## triclinic Ni7FeGe4O16 (#2)
PBE+U results
calculated gap between occupied and unoccupied bands at the sampled k-points (may overestimate the band gap, reported as 0 below 0.1 eV): 2.00 eV

## tetragonal ordered SrHf0.5Zr0.5O3 (#87)
r²SCAN results
effective mass of electrons: 0.67 mₑ

## monoclinic Cr3FeLi2O8 (#9)
PBE+U results
heat of formation: -2.12 eV per atom

## PbSi3C2Ge2 (P3m1)
GFN1-xTB (tight binding) results
remark: without LO-TO splitting
highest phonon wavenumber at q = 0 (without LO–TO splitting): 758 1/cm

## rhombohedral ordered In0.5GaAl0.5Se3 (#146)
GGA-PBEsol results
volume: 22.1 Å3/atom

## hexagonal ScGaLu2O6 (#187)
GGA-PBEsol results
calculated band gap E_g: 2.86 eV

## orthorhombic AlZrB4 (#47)
GGA-PBE results
K_0: 216 GPa

## orthorhombic tantalum(V) oxide (#25), (001) biaxial strain, ε = +1%
GGA-PBE results
largest O–ligand distance in the first coordination shell: 2.143 Å
lattice strain Δd/d_0 of the (001) planes: -0.578 %

## cubic lithium barium hydride (#221)
WC results
calculated band gap E_g: 2.20 eV

## β-PbO (Pbcm), started as Pca21
r2SCAN+rVV10 results
remark: doubtful: it includes the strain energy of another functional's geometry
relative total energy (Pbcm phase taken as zero): -0.010 meV/atom

## orthorhombic AlMn2C2 (#65), fixed Mn2AlB2 cell
GGA-PBE results
magnetization M: 0.57 μB per atom

## hexagonal GaCaLi (#187), fixed LiCaSn cell
r²SCAN results
remark: doubtful
N(E) within ~0.2 eV of E_F: 0.747 states/eV per atom

## trigonal ordered HfS0.5Se1.5 (#156), uniaxial strain ε = -1.2% along [11-20]
HSE results
calculated band gap E_g: 0.91 eV
lab value: unstrained HfS0.5Se1.5 (alloy, P-3m1): band gap = 1.35 eV (300 K, optical absorption edge)

## CrVBi2 (P-3m1)
PET-OMat-S (machine-learned potential) results
volume: 23.1 Å3/atom

## monoclinic Al5BN3P3 (#8), at 3 GPa
DFT-LDA results
calculated band gap E_g: 0.00 eV

## monoclinic ordered NiSi0.25Ge0.75 (#6), uniaxial strain ε = +2% along [010]
r²SCAN results
remark: doubtful
E(ε) − E(0): 1.153 meV/atom

## trigonal TaSi5C6 (#156), (11-20) biaxial strain, ε = -0.8%
GGA-PBEsol results
volume: 10.8 Å3/atom

## cubic SrTiO3 (Pm-3m)
MACE-MPA-0+D3(BJ) (machine-learned potential) results
volume: 12.0 Å3/atom
lab value: volume = 11.85 Å³/atom (diffraction)

## rhombohedral TiAlCN (#160)
GGA-PBE results
N(E) within ~0.2 eV of E_F: 0.066 states/eV per atom

## tetragonal MgKCsS2 (#115)
GGA-PBEsol results
modulus of rigidity (Hill average): 8.51 GPa
Young's modulus E in the Hill approximation: 23.30 GPa
C11: 36.65 GPa
C12: 32.63 GPa
C13: 18.96 GPa

## lithium tetrachlorogallate, free-standing 2D crystal
r²SCAN results
electron affinity (EA): 4.36 eV

## GaScBN3 (P3m1), on the lattice of GaAlBN3
GGA-PBE results
effective mass of electrons: 0.78 mₑ

## orthorhombic NiPdPtFe (#47)
GGA-PBE results
N(E) within ~0.2 eV of E_F: 0.876 states/eV per atom
mean carrier speed at the Fermi energy: 3.083 10⁵ m/s
degree of spin polarisation around E_F: -56.41 %
largest atomic spin magnetic moment: 3.185 μ_B

## orthorhombic Ru8La3B6 (#69), [100]–[001] shear strain: +5.4%
GGA-PBE results
N(E) within ~0.4 eV of E_F: 0.692 states/eV per atom
E(ε) − E(0): 9.538 meV/atom
shear stress τ: 4.117 GPa